Computed values

formula  space group  functional  V/N [Å³/atom]  lab value
BP  P-6m2, hexagonal  optB86b-vdW  16  BP (F-43m): volume 11.77 Å³/atom (diffraction)
BiClF2  P4/mmm, tetragonal  PBE  29  -